ScAl2GaO6 (space group R3) | PBEsol (remark: without LO-TO splitting) | highest-frequency Γ mode without LO–TO splitting 685 cm-1
LiGe3O4 (space group Cmmm), at 20 GPa | PBE | lattice constant a 6.258 angstrom | unit cell dimension b 8.516 angstrom | lattice parameter c 3.112 angstrom | density 5.784 g/cm^3 | average nearest-neighbor distance 2.096 angstrom | mean distance between the Ge site and its first-shell neighbors 2.207 angstrom
Ir2ZnSi2 (space group P-3m1), +1% isotropic strain within the (0001) plane | PET-MAD-S 1.6 (machine-learned potential) | strain energy 2.042 meV/atom | mean in-plane normal stress in the tension-positive convention 2.220 GPa
ZrHfO4 (space group Cmmm) | PBEsol | ε_s 30.3; vs expt.: Hf0.5Zr0.5O2 (ferroelectric orthorhombic, Pca21): static permittivity = 40 (film, 10 nm, C-V measurement)
HfZr2Ti2N5 (space group R3m), +0.8% isotropic strain within the (0001) plane | PBEsol | near-Fermi-level density of states (DOS, window half-width ≈ 0.2 eV) 0.362 states/eV per atom | strain energy 2.080 meV/atom | mean in-plane normal stress in the tension-positive convention 3.826 GPa
vacancy-ordered double perovskite Cs2PtI6 | MACE-MPA-0+D3(BJ) (machine-learned potential) | speed of sound (longitudinal, polycrystalline) 1.885 km s⁻¹ | polycrystalline transverse sound velocity 1.036 km s⁻¹ | θ_D from elastic constants 99.21 K
HfTa3C4 (space group C2/m), -1% isotropic strain within the (100) plane | r2SCAN | volume per atom 11.3 Å^3/atom
Ti2C (space group Fd-3m), -1% isotropic strain within the (001) plane | LDA | near-Fermi-level density of states (DOS, window half-width ≈ 0.4 eV) 0.548 states/eV per atom
Mn3Co3AsP2 (space group P-6) | PBEsol | heat of formation -0.56 eV atom⁻¹
GaAlSb2 (space group P-4m2), +3% uniaxial strain along [110] | TPSS (remark: without LO-TO splitting) | highest-frequency Γ mode without LO–TO splitting 313 cm-1
γ-Ge3N4 (space group Fd-3m) | SevenNet-l3i5 (machine-learned potential) | modulus of rigidity (Hill average) 136.9 GPa | Hill-averaged Young's modulus 339.4 GPa | ΔE (vs. P63/m phase) 114.2 meV/atom; vs expt.: shear modulus = 188 GPa (laser ultrasonics)
SrGeO3 (space group R32), at 10 GPa | LDA | m_e* 0.36 m0
MgAg2 (space group Cmcm) | PBEsol | heat of formation -0.19 eV atom⁻¹
MnFe2Pt2Ni7 (space group Pmm2) | PBE | net magnetization 1.23 μB per atom
YSc2AlN4 (space group Cm), -0.75% isotropic strain within the (100) plane | PBEsol (remark: doubtful: the gap is so narrow that the bands may be inverted) | m_e* 0.24 m0
Ti4VAl2B3 (space group R-3m) | PBE | largest local spin magnetic moment μ_spin 0.000 Bohr magnetons
SiGe (space group Cm) | PBE+D2 (remark: doubtful: it includes the strain energy of another functional's geometry) | heat of formation 0.02 eV atom⁻¹
BaSrHg10 (space group P6/mmm), using the BaSrAu10 cell parameters | PBEsol | near-Fermi-level density of states (DOS, window half-width ≈ 0.4 eV) 0.337 states/eV per atom
PtPdNi2Ge4 (space group Pm) | BLYP | theoretical E_gap 0.00 eV
Sr2ZrNbO6 (space group P4/mmm) | PBE | bulk modulus B 162 GPa
MgCdCl4, two-dimensional crystal | PBE | theoretical E_gap 4.17 eV
tetragonal ZrO2, +0.75% isotropic strain within the (110) plane | PBEsol | theoretical E_gap 4.02 eV; vs expt.: unstrained ZrO2 (tetragonal, P42/nmc): band gap = 5.8 eV
Pd (space group Fm-3m) | optB88-vdW | near-Fermi-level density of states (DOS, window half-width ≈ 0.2 eV) 2.233 states/eV per atom | Fermi velocity averaged over the Fermi surface 2.756 10⁵ m/s | modulus of rigidity (Hill average) 46.72 GPa | Hill-averaged Young's modulus 128.4 GPa | C11 203.5 GPa | C12 154.4 GPa; vs expt.: shear modulus = 44 GPa (fcc), Young's modulus = 117 GPa (cold worked), C11 = 222.13 GPa (single crystal, 293 K, ultrasonic), C12 = 176.1 GPa (fcc, 0 K)
TiSiO4 (space group F-43m) | PBEsol (remark: without LO-TO splitting) | highest-frequency Γ mode without LO–TO splitting 1071 cm-1
Sr2ZrRuO6 (space group C2/m) | PBE (remark: doubtful: it includes the strain energy of another functional's geometry) | heat of formation -2.56 eV atom⁻¹
AsSbI6 (space group R3) | PBE+D3(BJ) (remark: doubtful) | m_e* 0.53 m0
Sc3GaO6 (space group R3), ε_biax = +3% in the (11-20) plane, all other strains zero | vdW-DF (remark: doubtful) | directionally averaged hole effective mass (harmonic mean) 1.473 m0
BaCaF2Br2 (space group R3m) | PBE+D3 (remark: without LO-TO splitting) | highest-frequency Γ mode without LO–TO splitting 300 cm-1
SiO2 (space group C2/c) | TPSS | theoretical E_gap 5.97 eV; vs expt.: SiO2 (phase not stated): band gap = 9.0 eV (300 K)
Al3As2Sb (space group Cm), +1% biaxial strain in the (001) plane | LDA | m_e* 0.34 m0
TaNbP2 (space group Pmm2) | PBE (remark: doubtful) | Fermi velocity averaged over the Fermi surface 3.340 10⁵ m/s
Ag3In4Sn (space group Pm), +2% uniaxial strain along [001] | PBEsol | longest In–X distance (X = first-shell neighbor) 3.759 angstrom | average strain perpendicular to the loading direction -0.599 %